Crystal & Space group & System & Method & Remark & Result & expt. \\
\hline
LaIn$_6$ & P4/nbm & - & PBE & doubtful: it includes the strain energy of another functional's geometry & enthalpy of formation -0.22 eV/atom & - \\
InGaAlSb$_3$ & P3m1 & +0.5% (0001) biaxial strain & PET-OMat-S (machine-learned potential) & - & volume 32.5 Å³ per atom & - \\
ZrGeO$_4$ & C2/m & fixed ZrTiO$_4$ cell & PBEsol & without LO-TO splitting & highest phonon wavenumber at q = 0 (without LO–TO splitting) 802 cm⁻¹ & unstrained ZrGeO4 (I41/a): highest zone-centre phonon = 802 cm⁻¹ (powder, Raman spectroscopy) \\
Cd2Zn3S3Se2 & R3m & +1.6% biaxial strain in the (0001) plane, other dimensions held & SevenNet-0 (machine-learned potential) & - & strain energy 4.824 meV atom⁻¹; average of the two in-plane principal stresses (tension taken as positive) 1.947 GPa & - \\
B4 MgO & - & -1% (10$\bar{1}$0) biaxial strain & r2SCAN+D3(BJ) & - & strain energy 1.268 meV atom⁻¹; average of the two in-plane principal stresses (tension taken as positive) -1.423 GPa & - \\
tetragonal perovskite BaTiO$_3$ & - & +3% biaxial strain parallel to (100), zero out-of-plane strain & GW (G₀W₀@LDA) & - & computed bandgap energy 3.39 eV & BaTiO3 (P4mm): band gap = 3.3 eV (n-type) \\
PbMgSSe & P4/mmm & - & PET-OMat-S (machine-learned potential) & - & B$_0$ 54 GPa & - \\
clinopyroxene CaMgSi$_2$O$_6$ & - & -1% (001) biaxial strain & r²SCAN & - & CBM effective mass 0.45 m0 & - \\
Pt2OTe & - & sheet & LDA & without LO-TO splitting & highest phonon wavenumber at q = 0 (without LO–TO splitting) 370 cm⁻¹ & - \\
TaNbC$_2$ & R$\bar{3}$m & - & PET-OMat-S (machine-learned potential) & - & min. optical phonon freq. at Γ (imag. as negative) 92.93 cm⁻¹ & - \\
α-Ga2O3 & R-3c & - & PBE & - & volume 10.1 Å³ per atom & Ga2O3 (C2/m): volume = 10.44 Å³/atom (273 K, diffraction) \\
Cr3Ge & Pm-3m & - & LDA & doubtful & Fermi velocity averaged over the Fermi surface 2.229 10⁵ m/s & - \\
BaCaZr2O6 & P4/mmm & - & PBE0@PBE & - & computed bandgap energy 5.80 eV & - \\
MnNiF$_4$ & Cmmm & +2.25% biaxial strain parallel to (100), zero out-of-plane strain & PBEsol & - & computed bandgap energy 0.54 eV & - \\
1T-PtSe$_2$ & P$\bar{3}$m1 & - & vdW-DF-cx & - & N(E) within ~0.2 eV of E$_F$ 0.231 states/eV per atom & - \\
AuPb$_4$ & Ccce & under +1.5% shear between [100] and [001] & PBEsol & - & average distance from each atom to its closest neighbor 2.934 Å; shortest center-to-vertex distance in the Pb coordination polyhedron 2.927 Å; largest Pb–ligand distance in the first coordination shell 3.007 Å & - \\